First-principles data

Q: What does PBEsol give for Co2FeGa (space group P4/mmm)?
A: The volume is 11.2 Å³ per atom.
In experiments on Co2FeGa (Fm-3m), the volume is 11.80 Å³/atom (diffraction).

Task: estimate the PET-OMat-S (machine-learned potential) result for Sr$_{2}$MnSnO$_{6}$ (space group I4/m, #87).
Answer: volume 12.6 Å³ per atom

Q: What does PBEsol give for Ti$_{2}$Ta$_{5}$Mo (space group I4/mmm, #139)?
A: The volume is 16.9 Å³ per atom.

Task: estimate the PBEsol result for LuAlCO (space group R$\bar{3}$m, #166).
Answer: volume 12.6 Å³ per atom

Q: What does r²SCAN give for Sc$_{2}$S$_{2}$Te (space group Immm, #71) ((100) in-plane biaxial strain of +4.5%)?
A: The volume is 27.0 Å³ per atom.

Q: What does rVV10 give for Ge$_{3}$S$_{2}$Se$_{4}$ (space group P3m1, #156)?
A: The volume is 22.7 Å³ per atom.

Q: What does optB86b-vdW give for BaPtGaSn$_{2}$ (space group I4mm, #107)?
A: The volume is 25.1 Å³ per atom.

Q: What does PBEsol give for PbCd$_{2}$SeTe$_{2}$ (space group Cm, #8) (uniaxial strain ε = -1.5% along [010])?
A: The volume is 35.1 Å³ per atom.

Task: estimate the r2SCAN+D3(BJ) result for Ta$_{2}$VC (space group P6$_{3}$/mmc, #194).
Answer: volume 13.9 Å³ per atom

Task: estimate the PBEsol result for LaY$_{2}$AlC (space group P4/mmm, #123).
Answer: volume 24.1 Å³ per atom

Q: What does vdW-DF3-opt2 give for ordered Ga$_{0.75}$Al$_{0.25}$N (space group P3m1, #156) ((0001) in-plane biaxial strain of +2.4%)?
A: The volume is 11.7 Å³ per atom.

Task: estimate the HSE06 result for PdIn$_{2}$ (space group I4/mcm, #140).
Answer: volume 20.6 Å³ per atom

Task: estimate the PET-MAD-S 1.6 (machine-learned potential) result for Ca4GaSn (space group P4/mmm).
Answer: volume 34.8 Å³ per atom

Q: What does HSE06 give for ordered Ca$_{2}$NCl$_{0.5}$I$_{0.5}$ (space group P$\bar{6}$m2, #187) (uniaxial strain ε = -2% along [11$\bar{2}$0])?
A: The volume is 20.7 Å³ per atom.

Q: What does r2SCAN+rVV10 give for MgPb4S5 (space group R3m)?
A: The volume is 31.0 Å³ per atom.

Task: estimate the SevenNet-0 (machine-learned potential) result for Ca$_{3}$BeN$_{2}$O (space group P4/mmm, #123).
Answer: volume 14.6 Å³ per atom